Computed values

MACE-MPA-0 (machine-learned potential) gives monoclinic Ga4Al2P5Sb (Cm, #8) an arithmetic mean of the Voigt and Reuss shear moduli of 38.97 GPa and a Young's modulus (Voigt–Reuss–Hill average) of 100.3 GPa.
PET-OMat-S (machine-learned potential) gives monoclinic HfZr5N6 (P2/m, #10) an arithmetic mean of the Voigt and Reuss shear moduli of 129.9 GPa and a Young's modulus (Voigt–Reuss–Hill average) of 329.8 GPa.
MACE-MPA-0 (machine-learned potential) predicts that trigonal CoCuNi (P3m1, #156) has an arithmetic mean of the Voigt and Reuss shear moduli of 80.05 GPa, a Young's modulus (Voigt–Reuss–Hill average) of 207.9 GPa, a c11 of 303.8 GPa, a c12 of 122.8 GPa, a c13 of 90.76 GPa and a c33 of 333.1 GPa.
MACE-MPA-0 (machine-learned potential) predicts that L12 Ni3Pt (Pm-3m) has an arithmetic mean of the Voigt and Reuss shear moduli of 92.86 GPa, a Young's modulus (Voigt–Reuss–Hill average) of 243.2 GPa, a c11 of 292.2 GPa, a c12 of 172.9 GPa, a c44 of 124.9 GPa and a VRH Poisson's ratio of 0.309.
PET-OMat-S (machine-learned potential) predicts that monoclinic ordered HfGe0.5Si1.5 (C2, #5) has an arithmetic mean of the Voigt and Reuss shear moduli of 86.16 GPa, a Young's modulus (Voigt–Reuss–Hill average) of 210.8 GPa, a VRH Poisson's ratio of 0.223, a polycrystalline longitudinal elastic wave velocity vl of 5.325 km/s, a polycrystalline shear wave velocity of 3.179 km/s and a Debye temperature (elastic) of 410.0 K.
PBE+D3(BJ) predicts that orthorhombic aluminum oxyiodide (AlOI) (Pmmn, #59) has an arithmetic mean of the Voigt and Reuss shear moduli of 31.71 GPa, a Young's modulus (Voigt–Reuss–Hill average) of 77.95 GPa and a VRH Poisson's ratio of 0.229.
MACE-MPA-0 (machine-learned potential) predicts that Mn3Co6Ga2Sn (P-3m1) has an arithmetic mean of the Voigt and Reuss shear moduli of 83.19 GPa, a Young's modulus (Voigt–Reuss–Hill average) of 214.0 GPa, a c11 of 316.0 GPa, a c12 of 106.7 GPa, a c13 of 77.77 GPa and a c33 of 344.3 GPa.
DFT-PBE gives hexagonal zinc selenide (ZnSe) (P63mc, #186) (lattice fixed to that of ZnS) an arithmetic mean of the Voigt and Reuss shear moduli of 22.34 GPa, a Young's modulus (Voigt–Reuss–Hill average) of 62.72 GPa, a c11 of 138.4 GPa, a c12 of 99.01 GPa and a c13 of 83.20 GPa. Measurements on unstrained ZnSe (F-43m) find a shear modulus of 29.1 GPa. Measurements on unstrained ZnSe (zincblende, F-43m) find a Young's modulus of 67 GPa.
MACE-MPA-0 (machine-learned potential) predicts that rhombohedral InGaNAs (R3m, #160) has an arithmetic mean of the Voigt and Reuss shear moduli of 28.93 GPa, a Young's modulus (Voigt–Reuss–Hill average) of 76.68 GPa, a c11 of 129.8 GPa, a c12 of 52.89 GPa, a c13 of 42.12 GPa and a c33 of 125.7 GPa.
DFT-r2SCAN gives B20 ruthenium monosilicide an arithmetic mean of the Voigt and Reuss shear moduli of 113.6 GPa, a Young's modulus (Voigt–Reuss–Hill average) of 291.1 GPa, a c11 of 323.6 GPa, a c12 of 171.2 GPa and a c44 of 148.5 GPa.
PET-OMAD-S (machine-learned potential) gives tetragonal Sr2CdGaBi4 (I-4m2, #119) an arithmetic mean of the Voigt and Reuss shear moduli of 14.74 GPa, a Young's modulus (Voigt–Reuss–Hill average) of 38.85 GPa, a c11 of 56.79 GPa, a c12 of 39.94 GPa, a c13 of 27.43 GPa and a c33 of 36.11 GPa.
DFT-PBEsol predicts that trigonal magnesium silicon nitride (MgSiN2) (P3m1, #156) has an arithmetic mean of the Voigt and Reuss shear moduli of 82.43 GPa, a Young's modulus (Voigt–Reuss–Hill average) of 210.8 GPa, a c11 of 297.9 GPa, a c12 of 110.7 GPa and a c13 of 71.66 GPa. When MgSiN2 (Pna21) is measured, the shear modulus is 113 GPa (powder) and the Young's modulus is 281 GPa (ceramic).
Stillinger-Weber (force field) gives monoclinic ordered Cd0.5Zn0.5Se0.75Te0.25 (Pm, #6) an arithmetic mean of the Voigt and Reuss shear moduli of 30.33 GPa and a Young's modulus (Voigt–Reuss–Hill average) of 77.92 GPa.
SevenNet-l3i5 (machine-learned potential) gives orthorhombic ordered Mg0.75Zn0.25O (Cmmm, #65) an arithmetic mean of the Voigt and Reuss shear moduli of 83.33 GPa, a Young's modulus (Voigt–Reuss–Hill average) of 211.3 GPa, a relative energy vs. the R-3m polymorph of -2.87 meV per atom, a VRH Poisson's ratio of 0.268, a polycrystalline longitudinal elastic wave velocity vl of 7.832 km/s and a polycrystalline shear wave velocity of 4.408 km/s.
MACE-MPA-0 (machine-learned potential) gives B2 RuTi an arithmetic mean of the Voigt and Reuss shear moduli of 101.9 GPa, a Young's modulus (Voigt–Reuss–Hill average) of 266.7 GPa, a c11 of 418.4 GPa, a c12 of 138.4 GPa, a c44 of 82.26 GPa and a VRH Poisson's ratio of 0.308.
DFT-r2SCAN gives cubic GeTe (Fm-3m) an arithmetic mean of the Voigt and Reuss shear moduli of 45.84 GPa, a Young's modulus (Voigt–Reuss–Hill average) of 106.6 GPa, a c11 of 161.4 GPa, a c12 of -1.75 GPa and a c44 of 30.53 GPa. As measured, GeTe (R3m) has a shear modulus of 20 GPa (resonant ultrasound spectroscopy at room temperature) and a Young's modulus of 50.9 GPa (resonant ultrasound spectroscopy at room temperature).
SevenNet-l3i5 (machine-learned potential) predicts that monoclinic ordered K3Ta0.5Nb0.5O8 (C2, #5) has an arithmetic mean of the Voigt and Reuss shear moduli of 13.11 GPa, a Young's modulus (Voigt–Reuss–Hill average) of 34.50 GPa, a VRH Poisson's ratio of 0.315, a polycrystalline longitudinal elastic wave velocity vl of 3.844 km/s, a polycrystalline shear wave velocity of 1.997 km/s and a Debye temperature (elastic) of 263.6 K.
PET-OMat-S (machine-learned potential) predicts that TaWGe2Si2 (Amm2) has an arithmetic mean of the Voigt and Reuss shear moduli of 130.6 GPa, a Young's modulus (Voigt–Reuss–Hill average) of 311.9 GPa, a VRH Poisson's ratio of 0.194, a polycrystalline longitudinal elastic wave velocity vl of 5.749 km/s, a polycrystalline shear wave velocity of 3.542 km/s and a Debye temperature (elastic) of 471.2 K.
SevenNet-l3i5 (machine-learned potential) gives tetragonal ordered Mg0.8Cd0.2O (I4/mmm, #139) an arithmetic mean of the Voigt and Reuss shear moduli of 79.18 GPa, a Young's modulus (Voigt–Reuss–Hill average) of 202.1 GPa, a c11 of 269.4 GPa, a c12 of 83.40 GPa, a c13 of 101.4 GPa and a c33 of 243.7 GPa.
DFT-PBE predicts that rhombohedral ordered Mg0.5Zn0.5O (R-3m, #166) has an arithmetic mean of the Voigt and Reuss shear moduli of 76.50 GPa, a Young's modulus (Voigt–Reuss–Hill average) of 197.7 GPa and a total energy with respect to the Cmmm (form 1) structure of 18.58 meV per atom.
DFT (LDA) predicts that PbTe (Fm-3m) has an arithmetic mean of the Voigt and Reuss shear moduli of 29.46 GPa, a Young's modulus (Voigt–Reuss–Hill average) of 73.57 GPa, a VRH Poisson's ratio of 0.249, a polycrystalline longitudinal elastic wave velocity vl of 3.207 km/s and a polycrystalline shear wave velocity of 1.854 km/s. When it is measured, the shear modulus is 23.1 GPa, the Young's modulus is 54.1 GPa (300 K, ultrasonic pulse-echo), the Poisson's ratio is 0.28 (300 K, from measured sound speeds, ultrasonic pulse-echo), the longitudinal speed of sound is 2807 m/s and the transverse speed of sound is 1600 m/s (NaCl type).
PW91 gives B3 aluminum phosphide (lattice fixed to that of GaP) an arithmetic mean of the Voigt and Reuss shear moduli of 47.07 GPa, a Young's modulus (Voigt–Reuss–Hill average) of 117.4 GPa, a c11 of 120.9 GPa, a c12 of 55.51 GPa and a c44 of 60.11 GPa.
SevenNet-l3i5 (machine-learned potential) predicts that Pb3HfZr2O9 (P3m1) has an arithmetic mean of the Voigt and Reuss shear moduli of 49.46 GPa, a Young's modulus (Voigt–Reuss–Hill average) of 129.9 GPa, a c11 of 210.9 GPa, a c12 of 88.32 GPa, a c13 of 71.49 GPa and a c33 of 170.7 GPa.
SevenNet-l3i5 (machine-learned potential) predicts that monoclinic InSc3O6 (Cm, #8) has an arithmetic mean of the Voigt and Reuss shear moduli of 46.80 GPa, a Young's modulus (Voigt–Reuss–Hill average) of 126.6 GPa, a VRH Poisson's ratio of 0.352, a polycrystalline longitudinal elastic wave velocity vl of 6.747 km/s, a polycrystalline shear wave velocity of 3.222 km/s and a Debye temperature (elastic) of 462.0 K.